Simulation summary

In experiments on Pt3Sn (Pm-3m), the formation enthalpy is -200 kJ/mol (give or take 0.022, at 298 K, by direct calorimetry). We ran r²SCAN on intermetallic Pt3Sn (space group Pmmn) (no spin) and found that its formation energy is -0.29 eV per atom.

When Ba24Sc23O56(AsO4) (space group Pm) is calculated with r²SCAN, the formation energy is -3.36 eV per atom.

In the lab, SiC (F-43m) shows a formation enthalpy of -65.3 kJ/mol (β, cubic, 298 K). When 3C-SiC (space group F-43m) is calculated with r²SCAN, the formation energy is -0.29 eV per atom.

When RuGe53 (space group F-43m) is calculated with r²SCAN, the formation energy is 0.02 eV per atom.

When Zr2RuAl3 (space group P63/mmc) (no spin) is calculated with r²SCAN, the formation energy is -0.68 eV per atom.

When PrZnSbO (space group P4/nmm) is calculated with HSE, the formation energy is -1.77 eV per atom.

We ran r²SCAN on double perovskite Sr2YRuO6 and found that its formation energy is -2.73 eV per atom.

We ran r²SCAN on the actinium indium telluride Ac2InTe (space group P4/mmm) and found that its formation energy is -1.13 eV per atom.

When LaIrSiN (space group P4/nmm) is calculated with r²SCAN, the formation energy is -1.41 eV per atom.

We ran r²SCAN on the sodium lead indium oxide Na2PbIn2O6 (space group C2/m) and found that its formation energy is -1.61 eV per atom.

When Y2Ag3 (space group I4/mmm) is calculated with r²SCAN, the formation energy is -0.30 eV per atom.

We ran r2SCANh on ordered Mg0.0625Zn1.9375OSe (space group C2) and found that its formation energy is -1.21 eV per atom.

We ran r²SCAN on Ba2Ag2Te3 (space group C2/m) and found that its formation energy is -1.24 eV per atom.

We ran r²SCAN on the iron cobalt boride FeCoB (space group Ima2) and found that its formation energy is -0.23 eV per atom.

We ran HSEsol on Ti7VO8(SO4)8 (space group P1) and found that its formation energy is -2.21 eV per atom.

We ran r2SCAN+U on Ni5GeO4(BO3)2 (space group Pnma) and found that its formation energy is -1.80 eV per atom.